## RbLiBi2O4 [C2]
PBE results
average volume per atom: 21 Å³/atom

## O2-LiCoO2 [P6_3mc], (0001) plane strained biaxially by -2.25%, remaining dimensions unchanged
PBEsol results
E_strained − E_unstrained: 13.03 meV per atom
average in-plane normal stress (+ tensile, − compressive): -11.48 GPa

## rhombohedral KNbO3 [R3m], +1% uniaxial strain along [11-20], other dimensions held
PBE results
remark: without LO-TO splitting
maximum zone-center phonon frequency (no LO-TO splitting): 588 cm^-1
experiment: unstrained KNbO3 (R3m): highest zone-centre phonon = 600 cm⁻¹ (A1(TO) frequency)

## hexagonal Ni2PBr [P-6m2]
SevenNet-0 (machine-learned potential) results
lowest zone-centre optic mode frequency (negative when imaginary): -81.36 cm^-1

## Mg2SbCl [R3m]
r²SCAN results
computed lowest direct band-gap energy E_dir: 1.087 eV

## tetragonal Cs2PdI6 [I4/mmm], (001) biaxial strain, ε = -0.5%
HSE06@PBE results
computed lowest direct band-gap energy E_dir: 1.223 eV

## tetragonal Ba2RuTaO6 [P4/mmm]
MACE-MPA-0 (machine-learned potential) results
Hill shear modulus: 71.40 GPa
polycrystalline Young's modulus (Hill): 185.8 GPa
elastic modulus C11: 269.3 GPa
elastic modulus C12: 107.8 GPa
elastic modulus C13: 116.0 GPa
elastic modulus C33: 198.7 GPa

## rhombohedral GaSb3Se4Te2 [R3m]
PBE+D3(BJ) results
formation energy from the elements: -0.3 eV/atom

## trigonal Ho2O2Se [P-3m1]
LAK results
computed electronic band gap: 1.4 eV

## tetragonal Ba3Ti2SnO9 [P4/mmm]
rigid-ion Morse (force field) results
average volume per atom: 13 Å³/atom

## tetragonal HfSnSe4 [P-4m2]
PBE results
average volume per atom: 26 Å³/atom

## tetragonal CoNiCu [I4mm]
EAM (force field) results
average volume per atom: 11 Å³/atom